- Hf2Zr2S4TeSe3 in No. 1: LDA formation energy -1.11 eV per atom
- Mg2AuCd in Fm-3m: PBE+D3(BJ) (remark: doubtful: it includes the strain energy of another functional's geometry) formation energy -0.37 eV per atom
- SrHfTe6 in No. 38: SevenNet-0 (machine-learned potential) (remark: doubtful: it includes the strain energy of another functional's geometry) formation energy -0.68 eV per atom
- SnGeSi2O8 in No. 1: SevenNet-0+D3(BJ) (machine-learned potential) formation energy -2.19 eV per atom
- AuAg3 in Pmmn: GGA-PBE (remark: doubtful: it includes the strain energy of another functional's geometry) formation energy 0.00 eV per atom
- La2Y2ScAl3O12 in No. 81: MACE-MPA-0+D3(BJ) (machine-learned potential) formation energy -3.57 eV per atom
- TiSn2NbS8 in No. 156: r2SCAN+rVV10 (remark: doubtful: it includes the strain energy of another functional's geometry) formation energy -0.96 eV per atom
- ordered W0.5Mo0.5O3 in No. 4: GGA-PBEsol formation energy -2.12 eV per atom
- W3Ge2Si4 in No. 42: optB86b-vdW (remark: doubtful: it includes the strain energy of another functional's geometry) formation energy -0.17 eV per atom
- Bi4SeS5 in Pm: r2SCAN+D4 formation energy -0.48 eV per atom
- HfGeZrTiO8 in No. 82: SevenNet-0+D3(BJ) (machine-learned potential) formation energy -3.01 eV per atom
- CaAgAs in P63/mmc: TPSS (remark: doubtful: it includes the strain energy of another functional's geometry) formation energy -0.74 eV per atom
- ZrSnS4 in No. 10, atomically thin sheet, 1-layer: r2SCAN+rVV10 formation energy -1.11 eV per atom
- CuOsO3 in R-3c: GGA-PBE formation energy -0.70 eV per atom
- orthorhombic SiS2: RPBE+D3 (remark: doubtful: it includes the strain energy of another functional's geometry) formation energy -0.73 eV per atom; vs lab value: formation enthalpy -250 kJ/mol, or -0.88 eV/atom (298 K, thermochemical tables)
- ordered Na0.5K0.5Cl in No. 63: LDA (remark: doubtful: it includes the strain energy of another functional's geometry) formation energy -1.91 eV per atom
- Ti4CrWN6 in No. 12: TPSS (remark: doubtful: it includes the strain energy of another functional's geometry) formation energy -1.29 eV per atom
- Ca4SeS3O12 in Pm: r²SCAN (remark: doubtful: it includes the strain energy of another functional's geometry) formation energy -2.25 eV per atom
- LaIn3 in No. 221: SevenNet-0 (machine-learned potential) formation energy -0.50 eV per atom; vs lab value: formation enthalpy -49.94 kcal/mol (AuCu3 type, 298 K, DTA)
- SnPtS4 in P2/m: LDA (remark: doubtful: it includes the strain energy of another functional's geometry) formation energy -0.55 eV per atom
- alpha-PbO2-type GeO2: GGA-PBEsol (remark: doubtful: it includes the strain energy of another functional's geometry) formation energy -1.72 eV per atom; vs lab value: GeO2 (phase not stated): formation enthalpy -580 kJ/mol (298 K)
- ScGeSbTeSe3 in No. 6: GGA-PBE (remark: doubtful: it includes the strain energy of another functional's geometry) formation energy -0.71 eV per atom
- PtSeTe in P-3m1: optB86b-vdW (remark: doubtful: it includes the strain energy of another functional's geometry) formation energy -0.35 eV per atom
- CoNiPt6Si8 in No. 8: GGA-PBEsol formation energy -0.72 eV per atom